First-principles data

| Compound | Space group | Case | Method | Remark | Result | measured |
|---|---|---|---|---|---|---|
| Ir₄Ge₅ | P-4c2 | - | r2SCAN+rVV10 | - | calculated density 12.97 g/cm^3; E_hull (compound itself excluded from the hull) -44 meV/atom; cohesive energy Ec 5.99 eV atom⁻¹ | - |
| AgCuIn₂Te₂Se₂ | C2 | Na interstitial | the study of a defect (r2SCAN+rVV10, against HSE06's band edges) | - | defect formation enthalpy at mid-gap EF under the growth conditions most favourable to the defect 1.02 eV; formation energy of the interstitial with the Fermi level at midgap, referenced to the pure element -0.91 eV | - |
| Bi2MoO6 | Pca21 | pH: 7 | a Pourbaix diagram (r2SCAN, with tabulated energies of ions and oxides) | - | energy above the Pourbaix hull at pH = 7 and E = 1.23 V 0.00 eV atom⁻¹; dissolved plus gaseous atom fraction on an O- and H-free basis (pH = 7, E = 1.23 V) 0.00 %; volume of oxygen-bearing solid decomposition products relative to the original volume at 1.23 V and pH 7 0.0 | - |
| V₅Si₂B | I4/mcm | - | r2SCAN meta-GGA | the magnetic order is undecided | largest atom-resolved magnetic moment 0.17 μ_B; saturation magnetization 0.00 T; modulus of the electron spin polarization P(EF) 0.00 %; energy advantage of parallel spin alignment over the best alternative arrangement -1 meV per magnetic atom | - |
| beta-NaFeO2-type ZnGeN₂ | - | - | HSE06 hybrid DFT | - | calculated minimum direct band gap 3.28 eV; bandgap calculated with spin–orbit coupling (SOC) 3.28 eV; calculated density 6.06 g/cm^3; E_hull (compound itself excluded from the hull) -201 meV/atom | band gap = 3.4 eV (photoluminescence), band gap = 3.3 eV (approximate value) |
| pyrochlore Lu₂Ti₂O₇ | Fd-3m | - | the study of doping limits (r2SCAN, against HSE06's band edges) | - | p-type pinning energy relative to the VBM 1.61 eV | - |
| MgFeGaO₄ | Imma | - | HSE06 hybrid DFT | the magnetic order is undecided | net magnetic moment μ 0.00 Bohr magnetons per atom | - |
| N₂SeS₂O₂ | C2/c | As on the S site | r2SCAN+rVV10, against HSE06's band edges | - | acceptor ionization energy 1.15 eV; depth of the defect's deepest level from the nearer band edge 1.15 eV | - |
| CuV(PO₄)₂ | P2₁/m | - | r2SCAN+U | - | enthalpy of formation -2.19 eV atom⁻¹ | - |
| Ba₂Sc₂O₅ | Pbam | - | HSE06 hybrid DFT | - | calculated minimum direct band gap 4.32 eV | - |
| Mo₂Cr | Cmcm | (010) facet | r2SCAN meta-GGA | - | E_ads(O) from r2SCAN -2.13 eV; E_ads(C) from r2SCAN 1.01 eV; r²SCAN adsorption energy difference ΔE_C* − ΔE_O* 3.14 eV | - |
| Pb2TiO4 | Pnma | - | r2SCANh | - | calculated minimum direct band gap 3.95 eV; bandgap calculated with spin–orbit coupling (SOC) 3.22 eV; calculated density 7.06 g/cm^3; E_hull (compound itself excluded from the hull) 114 meV/atom | - |